compound, space group, system, method, remark, result, observed
"Pca2₁ ZrO₂ with 6.25% Lu on cation sites, compensated by vacancies on 1.56% of O sites", -, "(001) thin film under +2% biaxial strain, one quasirandom Zr₃₀Lu₂O₆₃ supercell", PBEsol, not checked against measurements, lattice constant a 5.366 Å; lattice constant b 5.162 Å; lattice constant c 5.032 Å, -
SrPtIn, "Pnma, No. 62", lattice constants ordered as b < a < c, r²SCAN, -, lattice constant a 7.619 Å; lattice constant b 4.542 Å; lattice constant c 8.499 Å, -
Y-doped rocksalt AlN with 8.33% of the cation sites substituted, -, "no applied stress, one SQS realization with cell contents Al₄₄Y₄N₄₈", LDA, not checked against measurements, lattice constant a 4.105 Å, -
wurtzite GaN with Be on 6.25% of the cation sites and compensating vacancies on 2.08% of the N sites, -, "no applied stress, one SQS realization with cell contents Ga₄₅Be₃N₄₇", r²SCAN, not checked against measurements, lattice constant a 3.169 Å; lattice constant c 5.172 Å, -
wurtzite GaN with 16.7% B on the cation sublattice, -, "(0001) thin film under 0% biaxial strain, one quasirandom Ga₄₀B₈N₄₈ supercell", PBEsol, not checked against measurements, lattice constant a 3.074 Å; lattice constant c 5.044 Å, -
KNbO₃ crystallized in a perovskite lattice, -, "stress-free R3m crystal, a ≤ b ≤ c along the pseudocubic cell edges", r2SCAN+rVV10, one mode may be slightly unstable, lattice constant a 4.006 Å; lattice constant b 4.007 Å; lattice constant c 4.007 Å; volume per formula unit 64.34 Å³, -
"layered hexagonal GaN co-doped with 6.25 cat% Zn and 2.08 cat% Mo, held flat", -, "no applied stress, one SQS realization with cell contents Ga₄₄Zn₃MoN₄₈", PBEsol, not checked against measurements, lattice constant a 3.312 Å; lattice constant c 4.739 Å, -
SrPtIn2, Cmcm, axes a < c < b, r²SCAN, -, lattice constant a 4.497 Å; lattice constant b 11.026 Å; lattice constant c 7.936 Å, "a = 4.475, b = 10.91, c = 7.876 Å (powder, X-ray diffraction, on the paper's own axes)"
As-doped wurtzite AlN (8.33% anion substitution), -, "relaxed lattice, Al₄₈N₄₄As₄ simulation cell", r²SCAN, not checked against measurements, lattice constant a 3.180 Å; lattice constant c 5.089 Å, -
perovskite SrTiO₃ with 1 Al and 1 Ta both substituting for Ti per 4 formula units, -, "most stable configuration found, fully relaxed, P4/m symmetry, pseudocubic a ≤ b ≤ c", r2SCAN+rVV10, not checked against measurements, lattice constant a 3.874 Å; lattice constant b 3.874 Å; lattice constant c 3.917 Å; volume per formula unit 58.80 Å³; mean bond angle at the anions that join octahedra 172.6 degrees, -
wurtzite AlN with 16.7% Lu on the cation sublattice, -, "no applied stress, one SQS realization with cell contents Al₄₀Lu₈N₄₈", HSE06, not checked against measurements, lattice constant a 3.213 Å; lattice constant c 5.046 Å, -
"Ga₀.₇₅Sc₀.₂₅N in the flat-layer P6_3/mmc-type hexagonal structure (planarity imposed), 8.33% of cation sites occupied by Y", -, "no applied stress, one SQS realization with cell contents Ga₃₂Sc₁₂Y₄N₄₈", LDA, not checked against measurements, lattice constant a 3.447 Å; lattice constant c 4.547 Å, -
wurtzite GaN with 8.33% Sc on the cation sublattice, -, "no applied stress, one SQS realization with cell contents Ga₄₄Sc₄N₄₈", r²SCAN, -, lattice constant a 3.212 Å; lattice constant c 5.199 Å, -
wurtzite Al₀.₆₇Sc₀.₃₃N with 8.33% Ga on the cation sublattice, -, "no applied stress, one SQS realization with cell contents Al₂₈Sc₁₆Ga₄N₄₈", LDA, -, lattice constant a 3.248 Å; lattice constant c 4.951 Å, -
A15 Nb₃Bi, -, -, r²SCAN, -, lattice constant a 5.354 Å, "a = 5.32 Å (A15, high-pressure synthesised)"
"Pca2₁ Hf₀.₅Zr₀.₅O₂ with 3.12% Ca on cation sites, compensated by vacancies on 1.56% of O sites", -, "(001) thin film under +3% biaxial strain, one quasirandom Zr₁₆Hf₁₅CaO₆₃ supercell", r2SCAN+rVV10, not checked against measurements, lattice constant a 5.411 Å; lattice constant b 5.196 Å; lattice constant c 5.001 Å, -